Simulation summary

At the DFT-PBEsol level, ordered ZnSe0.5Te0.5 (P3m1) shows an electron effective mass of 0.09 electron masses.
At the PET-OMat-S (machine-learned potential) level, a neutral iron monovacancy (V_Fe) in CdI2-type FeI2 (24-atom supercell, I-rich conditions) (remark: doubtful: it includes the strain energy of another functional's geometry) shows a formation energy of -0.67 eV.
According to WC, Lu3TaO7 (C2221) (remark: doubtful: it includes the strain energy of another functional's geometry) has a formation energy of -3.61 eV per atom.
At the DFT-PBE level, InAl2P3 (P3m1) shows a lattice constant a of 3.995 Å and a lattice constant c of 9.807 Å.
At the HSE06@PBE level, K2PtCl4 (P4/mmm) shows a computed widest gap near the Fermi level of 3.341 eV and a computed gap between filled and empty levels of 3.341 eV.
At the DFT-HSE06 level, a neutral Hf-on-Ti antisite (site 2 of 2) in HfTi3O8 (Immm) (36-atom cell) shows a computed widest gap near the Fermi level of 3.554 eV and a computed gap between filled and empty levels of 3.554 eV.
At the r2SCAN+D3(BJ)-ATM level, a neutral Ti-on-Sn antisite (next to 6 S) in TiSnS3Se (P3m1) (36-atom cell) shows a net spin moment of the cell of 0.087 μB and a largest spin moment on one atom of 0.051 μB.
At the HSE06@PBE level, the NaNO2 (110) surface (Imm2) (slab thickness = 9.1 Å) shows an electron affinity of 2.52 eV.
According to rev-vdW-DF2, a sheet of FeBr3 (R-3) (1 layer) has a largest spin moment on one atom of 3.730 μB.
At the DFT-PBEsol level, Co2PdNiGe4 (Pm) shows a formation energy of -0.36 eV per atom.
According to PBE+D3(BJ), W2Mo2S5Se3 (Pm) has a lattice constant a of 5.531 Å, a lattice constant b of 3.199 Å and a lattice constant c of 12.43 Å.
According to SCAN, TaSi2 (P3112) has a density of states within about 0.4 eV of the Fermi level of 0.289 states/eV per atom.
According to DFT (LDA), a neutral arsenic monovacancy (V_As) in GaAlPAs (Pmm2) (calculated in a cell of 32 atoms) (remark: doubtful: the moment doesn't fit the electron count, so bands are partly filled on this k-mesh) has a net spin moment of the cell of 0.702 μB and a largest spin moment on one atom of 0.042 μB.
Experimentally, MgO (Fm-3m) has an electron affinity of 1 eV. At the revPBE+D3(BJ) level, the wurtzite MgO (11-20) surface (slab thickness = 9.9 Å) shows an electron affinity of 2.25 eV.
At the DFT (LDA) level, a neutral gallium monovacancy (V_Ga) (site 4 of 6) in Ga3P2As (Cm) (vs. pure elements, 36 atoms/cell) (remark: doubtful: it includes the strain energy of another functional's geometry) shows a formation energy of 3.65 eV.
At the PET-OMAD-S (machine-learned potential) level, Hf4AgZnAl4Ga2 (P-1) shows a formation energy of -0.42 eV per atom.
In the lab, HfO2 (monoclinic, P21/c) shows a band gap of 5.8 eV. According to HSE06@PBE, HfO2 (P42/nmc) has a computed band gap of 6.55 eV.
At the DFT-PBE level, Ga2ScAl3B2N8 (Cm) (remark: doubtful: the cell and its end members may not have kept one structure) shows an energy of mixing from GaAl2BN4 and GaSc2BN4 in the Aem2 structure of 43.73 meV/atom.
As measured, CuBiSCl2 (Cmcm) has a band gap of 1.44 eV (polycrystal, optical transmission). According to r2SCAN+D3(BJ), CuBiSCl2 (Cmcm) has a computed smallest direct gap of 0.819 eV.
According to DFT-r2SCAN, the cubic double perovskite Ba2CaMoO6 (110) surface (slab thickness = 9.0 Å) has an electron affinity of 3.17 eV.
At the MACE-MPA-0 (machine-learned potential) level, In2GaAlN4 (Pm) shows a volume of 13.5 Å³ per atom.
According to DFT-PBE, the Pd3Zn (0001) surface (P63/mmc) (slab thickness = 4.5 Å) has a work function of 4.92 eV.
At the DFT-PBE level, Ga substituting for Ni (6-fold site) in Ni3S4 (Fd-3m) (8.33% Ga) shows a density of states within about 0.4 eV of the Fermi level of 0.603 states/eV per atom.
According to PET-OMat-S (machine-learned potential), K2NaAlP2 (Ibam) has a shear modulus (Hill average) of 16.76 GPa, a Young's modulus (Hill average) of 40.97 GPa, a Poisson's ratio (Hill average) of 0.222, a longitudinal speed of sound in a polycrystal of 4.794 km/s, a transverse speed of sound in a polycrystal of 2.865 km/s and an elastic Debye temperature of 319.6 K.
According to DFT (LDA), the ordered PbS0.5Se0.5 (110) surface (P4/mmm) (slab thickness = 9.0 Å) (remark: doubtful: it includes the strain energy of another functional's geometry) has a surface energy of 0.43 J/m².
According to PBE+D3(BJ), a sheet of MgSbSe3 (R-3) (3 layers) has a computed smallest direct gap of 1.081 eV.
At the r2SCAN+D3(BJ)-ATM level, vanadium substituting for hafnium (site 3 of 3) in Hf3Zr3N4O6 (Cm) (x_V = 16.7%) shows a net spin moment of the cell of 1 μB and a largest spin moment on one atom of 0.843 μB.
At the DFT-PBEsol level, ordered Al0.75Ga0.25As (P-43m) shows a hole mass (harmonic mean over directions) of 0.195 m_e.
According to DFT-PBE, a sheet of ZrTe5 has a lattice constant a of 4.060 Å, a lattice constant b of 13.79 Å and a height between the outermost atoms of 5.396 Å.
Experiment gives YTaO4 (P2/c) an optical gap of 5.1 eV (at an unstated temperature, from absorption and luminescence, on a powder). At the DFT-PBEsol level, M'-YTaO4 shows a computed band gap of 3.99 eV.
At the DFT (LDA) level, a neutral zirconium self-interstitial (Zr_i) in ZrC (R3m) (28-atom supercell, C-rich conditions) (remark: doubtful: it includes the strain energy of another functional's geometry) shows a formation energy of 1.91 eV.
At the DFT-r2SCAN level, MgZnTi2O6 (R3) shows a volume of 10.3 Å³ per atom.